Computed values

BEEF-vdW predicts that Cd₄Al₃GaBi₄Te₄ in #160 has a theoretical band gap of 0.0 eV.
HSE03 gives the (112̄0) surface plane of Mg₂HgZn₂Se₅ (magnesium mercury zinc selenide) in #160 (6.2 Å thin film) a theoretical band gap of 2.4 eV.
DFT (LDA) gives the Cd₄ZnSSe₄(112̄0) surface in #160 (4.2 Å thin film) a theoretical band gap of 2.0 eV.
HISS predicts that the (100) surface plane of NiHfAs₂ (nickel hafnium arsenide) in #129 (3.8 Å thin film) (remark: doubtful: it includes the strain energy of another functional's geometry) has a surface energy of 1.1 J/m2.
MACE-MPA-0 (machine-learned potential) predicts that a neutral Al antisite on the Ga site (site 2 of 3) in InGa₃Al₂Sb₆ (indium gallium aluminum antimonide) in #5 (relative to the pure elements, supercell of 36 atoms) has a defect formation energy of 0.0 eV.
TASK gives the (001) surface plane of K₂Pd₃Te₄ (potassium palladium telluride) in #69 (13.5 Å thin film) a theoretical band gap of 0.9 eV.
vdW-DF-cx gives a sheet of HgPH3 in P21/m (1 layer) a theoretical band gap of 3.1 eV.
DFT (LDA) gives Sr substituting for K in KNaNb2O6 in Pm (1 in 4) (remark: doubtful: it includes the strain energy of another functional's geometry) a substitution energy of -2.9 eV.
WC gives BaSrAg₂Sb₂Se₆ in #6 (remark: doubtful: it includes the strain energy of another functional's geometry) an energy of mixing from BaAgSbSe3 and SrAgSbSe3 in the P21/m structure of 3.396 meV/atom.
DFT-HSE06 predicts that substitutional P on the In site in InVO₄-V (site fraction 1/4) has a theoretical gap between filled and empty levels of 1.829 eV, a net spin moment of the cell of 2 μB and a largest spin moment on one atom of 1.593 μB.
PBEsol+DMFT gives Ba₃NiO₄ (barium nickel oxide) in #167 a largest lasting moment of a d shell in the paramagnet of 1.884 μB and a largest instantaneous moment of a d shell of 1.928 μB.
DFT-HSE06 gives Zr₃Pd₂NiAl₃ intermetallic in #189 a theoretical band gap of 0.0 eV.
DFT-PBEsol predicts that a neutral Y-on-Ga antisite (10-fold site) in YGa3 in C2/m (36-atom cell) has a density of states within about 0.4 eV of the Fermi level of 0.371 states/eV per atom.
SOGGA gives the (101̄0) surface plane of Ru₂Ir₂CuAl₃ intermetallic in #166 (6.1 Å thin film) a density of states within about 0.2 eV of the Fermi level of 1.011 states/eV per atom.
DFT-PBEsol gives Sn substituting for Al (site 1 of 4) in NiCu5Al4 in P3m1 (25% Sn) a density of states within about 0.4 eV of the Fermi level of 0.525 states/eV per atom and a spin polarisation near the Fermi level of -10.11 %.
DFT-r2SCAN gives Bi₂MoO₆ (bismuth molybdenum oxide) in #12 a theoretical band gap of 1.8 eV. Experiment gives Bi2MoO6 (orthorhombic gamma (Aurivillius), Pca21) a band gap of 2.64 eV (powder, UV-visible diffuse reflectance).